Computed values

crystal & space group & observed & theory & mean density of states in a window of roughly ±0.2 eV centred on E$_F$ [states/eV per atom] & degree of spin polarisation around E$_F$ [%] & max. atomic spin moment m$_s$ [μB] \\
\hline
FeLaO$_3$ & R$\bar{3}$c, no. 167 & FeLaO3 (orthorhombic perovskite, Pnma): ordered moment 4.6 μB (for Fe) & AM05 & 0.562 & -61.31 & 2.650 \\